First-principles data

formula	symmetry	functional	remark	highest phonon wavenumber at q = 0 (without LO–TO splitting) [1/cm]	experiment
Zn2AgZr	Fm-3m, cubic	PET-OMat-S (machine-learned potential)	without LO-TO splitting	201	-
Ti3Co2Al	P4/mmm	MACE-MPA-0 (machine-learned potential)	without LO-TO splitting	318	-
Ru5Cr8	R-3m, rhombohedral	SevenNet-l3i5 (machine-learned potential)	without LO-TO splitting	319	-
Ba3NF3	P21/m, monoclinic	PET-MAD-S 1.6 (machine-learned potential)	without LO-TO splitting	360	-
CuCo5	P-6m2, hexagonal	MEAM (force field)	without LO-TO splitting	267	-
Zn2Hg2S3Te	P3m1, trigonal	MACE-MPA-0 (machine-learned potential)	without LO-TO splitting	294	-
InBiSb2Se6	Cm, monoclinic	rVV10	without LO-TO splitting	187	-
In3P2Sb	Cmc21, orthorhombic	PET-OMAD-S (machine-learned potential)	without LO-TO splitting	317	In3P2Sb (alloy, F-43m): highest zone-centre phonon 295 cm⁻¹ (film, room-temperature Raman scattering)
YScCu2	P4/mmm	PET-OMat-S (machine-learned potential)	without LO-TO splitting	201	-
Ti6CuTe2	P-62m	PBEsol	without LO-TO splitting	298	-
ZnCuRhHf	F-43m, cubic	MACE-MPA-0 (machine-learned potential)	without LO-TO splitting	160	-
Cu2AgLa8	C2/m, monoclinic	PBEsol	without LO-TO splitting	143	-
CoIn8	P-62m	PBEsol	without LO-TO splitting	184	-
Au4VSc	P4/mmm, tetragonal	PBEsol	without LO-TO splitting	247	-
GaInS2Se	Cmc21, orthorhombic	PET-OMAD-S+D3(BJ) (machine-learned potential)	without LO-TO splitting	380	-
RhCoLa2O6	R-3, rhombohedral	PET-OMat-S (machine-learned potential)	without LO-TO splitting	543	-